Calculated properties

| compound | symmetry | system | measured | method | result |
|---|---|---|---|---|---|
| HfCr2 | Fd-3m | - | - | HSE06 hybrid DFT | near-Fermi-level density of states (DOS, window half-width ≈ 0.2 eV) 0.374 states/eV per atom |
| tetragonal PtS | - | under biaxial strain of -3% in the (100) plane | unstrained PtS (P42/mmc): volume = 18.36 Å³/atom (diffraction) | PET-MAD-S 1.6 (machine-learned potential) | volume per atom 18.0 Å³/atom |
| Pb4CdTe5 | Immm | - | - | r2SCAN meta-GGA | calculated band-gap energy 0.34 eV |
| LuCaPO | R-3m, rhombohedral | - | - | HSE12 | calculated band-gap energy 2.70 eV |
| Mo₂WTiSi₈ | Pmmm | - | - | HSE06 hybrid DFT | formation enthalpy -0.47 eV/atom |
| V2PdN | R3m | - | - | DFT (PBEsol) | electron-phonon resistivity at 300 K 22.4 μΩ cm |
| Zn3CdSSeTe2 | Cm | - | - | r2SCAN0+SOC | calculated band-gap energy 2.48 eV |
| KLiSnS<sub>2</sub> | C2/m, monoclinic | - | - | PET-OMAD-S (machine-learned potential) | formation enthalpy -0.96 eV/atom |